Calculations on As1 B2 Sb1 (space group P-4m2, No. 115) with PBEsol+D3(BJ) yield a c33 of 240.8 GPa, a c44 of 126.3 GPa, a Hill-averaged Poisson ratio of 0.171, an estimated Vickers hardness (empirical correlation) of 16.11 GPa, a speed of sound (longitudinal, polycrystalline) of 6.722 km s⁻¹ and a transverse acoustic velocity vT in polycrystalline form of 4.233 km s⁻¹.

Calculations on In2GaAlP4 (space group Cm) (-2% biaxial strain in the (001) plane) with GFN1-xTB (tight binding) yield an average volume per atom of 23 Å³ per atom.

With LDA, we obtain for manganese chloride (MnCl₂) (space group C2/m, No. 12) a calculated band-gap energy of 1.6 eV.

Calculations on La2Sb (space group I4/mmm) (-0.8% biaxial strain in the (001) plane) with PBE yield a D(E) averaged from about 0.2 eV below to about 0.2 eV above EF of 1.295 states/eV per atom, an E_strain of 1.358 meV atom⁻¹ and an average in-plane normal stress (+ tensile, − compressive) of -0.797 GPa.

Calculations on Al1 As2 Ga2 Sb1 (space group P3m1, No. 156) with HSE06 yield a calculated band-gap energy of 0.7 eV.

Calculations on ordered In₀.₅Al₀.₅N (space group P3m1, No. 156) (+0.75% biaxial strain in the (0001) plane) with LDA yield an out-of-plane strain normal to (0001) of -0.452 %.

Calculations on Ba2BiVO6 (space group Pm) with PBEsol yield a magnetization M of 0.0 μB/atom.

Calculations on Ge1 N4 Si2 Sn1 (space group I-4, No. 82) with PBEsol yield a D(E) averaged from about 0.2 eV below to about 0.2 eV above EF of 0.128 states/eV per atom.

With SevenNet-l3i5 (machine-learned potential), we obtain for ordered SnS₀.₆Te₀.₄ (space group R-3m, No. 166) an incompressibility of 50 GPa.

Calculations on Ag5 Cu1 Sn6 (space group P-3m1, No. 164) (-1.5% biaxial strain in the (0001) plane) with vdW-DF-cx yield a D(E) averaged from about 0.4 eV below to about 0.4 eV above EF of 0.355 states/eV per atom and an average in-plane normal stress (+ tensile, − compressive) of -1.948 GPa.

With HSE06@PBE, we obtain for wurtzite magnesium oxide (space group P6₃mc, No. 186) a calculated band-gap energy of 5.0 eV. When MgO (rock-salt, Fm-3m) is measured, the band gap is 7.8 eV (approximate).

Calculations on cubic GeTe (space group Fm-3m) with r2SCAN yield an average volume per atom of 26 Å³ per atom. Measurements on GeTe (Fm-3m) find a volume of 26.81 Å³/atom (diffraction).

With Tersoff (force field), we obtain for Ge5 Si9 (space group R3m, No. 160) an average volume per atom of 21 Å³ per atom.

With MACE-MPA-0 (machine-learned potential), we obtain for a sheet of FeBr2 (+3% biaxial strain in its plane) (remark: without LO-TO splitting) an ω_max(Γ) of 187 cm-1.

Calculations on MnP-type palladium monogermanide (space group Pnma, No. 62) with TPSS yield a D(E) averaged from about 0.2 eV below to about 0.2 eV above EF of 0.287 states/eV per atom.

With PBE, we obtain for Ge2 Ta1 W1 (space group R-3m, No. 166) a density ρ of 11.99 g/cm^3, a mean nearest-neighbor separation of 2.592 Å, a lattice parameter a of 3.698 Å, a c lattice constant of 17.89 Å and an average of the 6 shortest interatomic distances from the Ge site of 2.605 Å.

With EAM (force field), we obtain for W2AgNi (space group Pmmm) (remark: without LO-TO splitting) an ω_max(Γ) of 195 cm-1.

Calculations on indium suboxide (In₂O) (space group Pn-3m, No. 224) (at 2 GPa) with WC yield a D(E) averaged from about 0.2 eV below to about 0.2 eV above EF of 0.511 states/eV per atom.

With PET-OMat-S (machine-learned potential), we obtain for Hf3Ti2NbN6 (space group Amm2) (+2.25% shear strain between [001] and [010]) an E_strain of 2.533 meV atom⁻¹ and a shear stress τ of 3.384 GPa.

Calculations on ordered Sn₀.₅Ge₀.₅Se (space group R-3m, No. 166) with PBE (remark: without LO-TO splitting) yield an ω_max(Γ) of 151 cm-1.

Calculations on ordered Ga₀.₅Al₀.₅P (space group P-4m2, No. 115) with PBEsol yield an average volume per atom of 20 Å³ per atom.

Calculations on indium bismuthide (InBi) (space group R-3m, No. 166) with r2SCAN yield an average volume per atom of 30 Å³ per atom. As measured, InBi (P4/nmm) has a volume of 29.88 Å³/atom (diffraction).

Calculations on zinc tin nitride (ZnSnN₂) (space group R3m, No. 160) with LDA (remark: without LO-TO splitting) yield an ω_max(Γ) of 637 cm-1.

With revPBE, we obtain for Al1 Cu1 Li2 N2 (space group Pmn2₁, No. 31) an E_form of -0.4 eV atom⁻¹.

With rev-vdW-DF2, we obtain for C1 Ge2 Sn3 (space group P3m1, No. 156) (-1.2% biaxial strain in the (0001) plane) a lattice parameter a of 3.494 Å, a c lattice constant of 13.00 Å, a density ρ of 6.201 g/cm^3, a mean nearest-neighbor separation of 2.372 Å, a minimum first-shell distance around Ge of 1.924 Å and a first-shell Ge bond distance (max.) of 2.785 Å.

With PBE, we obtain for B1 N3 Sc1 Y1 (space group Pm, No. 6) an electron band mass of 0.69 m_e.

With SevenNet-l3i5 (machine-learned potential), we obtain for Mg1 Se3 Zn2 (space group P3m1, No. 156) an arithmetic mean of the Voigt and Reuss shear moduli of 17.65 GPa, a Young's modulus E in the Hill approximation of 47.42 GPa, a c11 of 74.61 GPa, a c12 of 40.64 GPa, a c13 of 32.86 GPa and a c33 of 92.46 GPa.

With GFN1-xTB (tight binding), we obtain for As2 In7 P5 (space group R3m, No. 160) (+1% biaxial strain in the (0001) plane) an E_strain of 1.783 meV atom⁻¹ and an average in-plane normal stress (+ tensile, − compressive) of 1.052 GPa.

With PET-OMat-S (machine-learned potential), we obtain for Mg2 Pt1 (space group P6₂22, No. 180) (+1% biaxial strain in the (10-10) plane) an E_strain of 1.635 meV atom⁻¹ and an average in-plane normal stress (+ tensile, − compressive) of 1.363 GPa.

Calculations on Fe1 Ni1 (space group P4mm, No. 99) (started as Cmm2) with PBE yield an E_form of 0.0 eV atom⁻¹.

With LDA, we obtain for Cs2 Se2 Te1 (space group Cmc2₁, No. 36) (+1.6% uniaxial strain along [010]) an electron band mass of 0.56 m_e.

With SevenNet-l3i5+D3(BJ) (machine-learned potential), we obtain for Pt2 S6 Sn1 (space group P-31m, No. 162) (+2% biaxial strain in the (0001) plane, other dimensions held) an E_strain of 8.102 meV atom⁻¹ and an average in-plane normal stress (+ tensile, − compressive) of 3.147 GPa.